First-principles data

When LuRbO2 (R-3m) is calculated with HSE, the density is 6.463 g/cm³, the mean distance to the nearest neighbour is 2.342 Å, the lattice constant a is 3.451 Å, the lattice constant c is 21.85 Å and the mean distance from the Rb site to its 2 nearest neighbours is 2.542 Å. When it is measured, the density is 7.6 g/cm³ and a = 3.4, c = 19.15 Å (diffraction).

When V4WC4P (R-3m) is calculated with mBEEF, the volume is 10.0 Å³/atom.